Calculated properties

| compound | symmetry | case | theory | remark | magnetic moment per atom [Bohr magnetons per atom] | experiment |
|---|---|---|---|---|---|---|
| orthorhombic Li₂MnO₆Se | Pnn2 | - | r2SCAN meta-GGA | - | 0.30 | - |
| Heusler AlFe₂Mn | Fm-3m | lattice fixed to that of VFe₂Al | DFT (PBEsol) | - | 0.51 | unstrained AlFe2Mn (L2_1, Fm-3m): saturation moment per atom 0.395 μB |
| tetragonal Fe₆PtAu intermetallic | P4/mmm | under uniaxial strain of +1.5% in the [110] direction | DFT (PBE) | - | 2.07 | - |
| tetragonal KMnO₂ (potassium manganese oxide) | I-4 | lattice fixed to that of KCoO₂ | DFT-LDA | - | 0.00 | - |
| tetragonal RbNa₂Mn₂F₇ (rubidium sodium manganese fluoride) | I4/mmm | - | PBE+U | - | 0.00 | - |
| trigonal NiCoIn intermetallic | P3m1 | - | DFT (PBEsol) | - | 0.51 | - |
| orthorhombic MnCoB₂ (manganese cobalt boride) | Amm2 | - | rSCAN | - | 0.60 | Co0.5Mn0.5B (alloy, Pnma): saturation moment per atom 0.4245 μB (VSM) |
| tetragonal ordered Sr₀.₅Ca₀.₅RuO₃ | I-42m | (001) biaxial strain, ε = +3% | DFT-LDA | doubtful | 0.00 | - |